Computed values

crystal & symmetry & case & functional & remark & result & experimental value \\
\hline
CsNaSeF6 & P312 & +2% biaxial strain in the (0001) plane, other dimensions held & DFT-PBEsol & - & lowest zone-center optical phonon frequency (negative if imaginary) 48.25 cm^-1; mean electronic dielectric constant ε_∞ 2.102; direction-averaged n(0) 1.450; linear birefringence (e-ray index minus o-ray index) -0.008 & - \\
Sc4CS3 & I4/mmm, No. 139 & - & PET-OMAD-S (machine-learned potential) & - & lowest zone-center optical phonon frequency (negative if imaginary) 120.9 cm^-1 & - \\
Pd3Au & I4/mmm, No. 139 & -1.5% biaxial strain in the (100) plane & DFT-HSE06 & - & lowest zone-center optical phonon frequency (negative if imaginary) 114.1 cm^-1 & - \\
Ge2BiSbSe5 & Cm & +1% uniaxial strain along [100] & DFT-PBEsol & - & lowest zone-center optical phonon frequency (negative if imaginary) -46.36 cm^-1 & - \\
NbPd2 & Immm & at 6 GPa & PET-OMat-S (machine-learned potential) & - & lowest zone-center optical phonon frequency (negative if imaginary) 134.3 cm^-1 & - \\
Sc2ZrN3 & Immm, No. 71 & -1.5% uniaxial strain along [010] & DFT-r2SCAN & - & lowest zone-center optical phonon frequency (negative if imaginary) 212.7 cm^-1 & - \\
CaMo2O5 & P21/m, No. 11 & +3% biaxial strain in the (100) plane, other dimensions held & PET-MAD-S 1.6 (machine-learned potential) & - & lowest zone-center optical phonon frequency (negative if imaginary) 78.55 cm^-1 & - \\
YScInN3 & P3m1, No. 156 & -0.75% biaxial strain in the (10-10) plane & DFT-PBEsol & - & lowest zone-center optical phonon frequency (negative if imaginary) 106.1 cm^-1; mean κ_lat (T = 300 K) 9.641 W m⁻¹ K⁻¹; basal-plane (⊥ c) lattice thermal conductivity at room temperature 10.91 W m⁻¹ K⁻¹; κ_L,c(300 K) 7.109 W m⁻¹ K⁻¹; average κ_L at room temperature (isotopically pure) 9.647 W m⁻¹ K⁻¹ & - \\
Ga3AlP2As2 & Fmm2 & +5.4% shear strain between [010] and [001] & DFT-r2SCAN & - & lowest zone-center optical phonon frequency (negative if imaginary) 98.44 cm^-1; mean electronic dielectric constant ε_∞ 9.684; direction-averaged n(0) 3.112 & - \\
anatase hafnia & - & at 3 GPa & DFT-r2SCAN & - & lowest zone-center optical phonon frequency (negative if imaginary) 121.4 cm^-1 & - \\
HfPtS4 & P-3m1, No. 164 & +2% biaxial strain in the (0001) plane, other dimensions held & SevenNet-0+D3(BJ) (machine-learned potential) & - & lowest zone-center optical phonon frequency (negative if imaginary) 32.67 cm^-1 & - \\
ZnN6 & C2 & - & PET-OMat-S (machine-learned potential) & - & lowest zone-center optical phonon frequency (negative if imaginary) 60.39 cm^-1 & - \\
Cu4Zr2Se3S3 & Cm, No. 8 & - & DFT-PBEsol & - & lowest zone-center optical phonon frequency (negative if imaginary) 43.73 cm^-1 & - \\
BeO & P42/mnm & - & DFT-r2SCAN & - & lowest zone-center optical phonon frequency (negative if imaginary) 188.8 cm^-1; mean κ_lat (T = 300 K) 207.0 W m⁻¹ K⁻¹; basal-plane (⊥ c) lattice thermal conductivity at room temperature 161.5 W m⁻¹ K⁻¹; κ_L,c(300 K) 297.8 W m⁻¹ K⁻¹; average κ_L at room temperature (isotopically pure) 209.0 W m⁻¹ K⁻¹ & BeO (P63mc): thermal conductivity = 370 W/(m K) (300 K), thermal conductivity = 272 W/(m K) (300 K, 99.5% BeO); BeO (bromellite, P63mc): thermal conductivity = 370 W/(m K) (in the basal plane) \\
V5Ni & Cmmm, No. 65 & at 1.5 GPa & DFT-r2SCAN & - & lowest zone-center optical phonon frequency (negative if imaginary) 144.8 cm^-1 & - \\
Pb2MgSn2S5 & R-3m, No. 166 & - & PET-OMat-S (machine-learned potential) & - & lowest zone-center optical phonon frequency (negative if imaginary) 32.44 cm^-1 & - \\
SrNbNiAs2 & I-4m2, No. 119 & - & DFT-PBEsol & - & lowest zone-center optical phonon frequency (negative if imaginary) 80.12 cm^-1 & - \\
La2SeF2Cl2 & R-3m, No. 166 & -2.4% uniaxial strain along [1-100] & PET-MAD-S 1.6+D3(BJ) (machine-learned potential) & - & lowest zone-center optical phonon frequency (negative if imaginary) 52.73 cm^-1 & - \\
LaPtIrP2 & I-4m2, No. 119 & - & PET-OMAD-S (machine-learned potential) & doubtful: it relaxed to a cell whose proportions differ from the given one's by over 8% & lowest zone-center optical phonon frequency (negative if imaginary) 46.91 cm^-1 & - \\
TiNbO4 & I-4m2, No. 119 & +2% uniaxial strain along [001], other dimensions held & SevenNet-0 (machine-learned potential) & - & lowest zone-center optical phonon frequency (negative if imaginary) 78.17 cm^-1 & - \\
TiCu3 & Pmmn, No. 59 & - & EAM (force field) & - & lowest zone-center optical phonon frequency (negative if imaginary) 72.38 cm^-1 & - \\
In2AlN3 & P3m1, No. 156 & at 5 GPa & DFT-PBEsol & - & lowest zone-center optical phonon frequency (negative if imaginary) 65.73 cm^-1; mean κ_lat (T = 300 K) 64.47 W m⁻¹ K⁻¹; basal-plane (⊥ c) lattice thermal conductivity at room temperature 72.55 W m⁻¹ K⁻¹; κ_L,c(300 K) 48.33 W m⁻¹ K⁻¹; average κ_L at room temperature (isotopically pure) 64.91 W m⁻¹ K⁻¹ & - \\
Ti2PtPdGa2 & P-6m2, No. 187 & - & DFT-PBEsol & - & lowest zone-center optical phonon frequency (negative if imaginary) 81.35 cm^-1; phonon-limited basal-plane resistivity at room temperature 46.38 μΩ·cm; c-axis resistivity due to electron-phonon scattering at room temperature 14.55 μΩ·cm; electron-phonon coupling strength λ 0.522; electronic mean free path ℓ at room temperature 3.954 nm & - \\
Zn2Cd3SSe4 & Imm2 & +0.75% biaxial strain in the (001) plane & DFT-r2SCAN & - & lowest zone-center optical phonon frequency (negative if imaginary) 38.60 cm^-1 & - \\